formula  symmetry  system  theory  result  expt.
WMo3N2  Pmm2  -  LDA  density of states within about 0.4 eV of the Fermi level 0.612 states/eV per atom  -
beta-HfNCl  -  +2.4% equibiaxial strain in (0001), other strain components zero  PBEsol0  theoretical smallest direct gap 4.173 eV  unstrained HfNCl (R-3m): smallest direct gap 4.0 eV (powder, optical spectroscopy)
AgCrTe2  R3m  +3% biaxial strain in the (0001) plane  SevenNet-l3i5 (machine-learned potential)  volume 27.5 Å³ per atom  -
InGaSTe  Pmn21  +1.5% [100] uniaxial strain  PBEsol  volume 25.1 Å³ per atom  -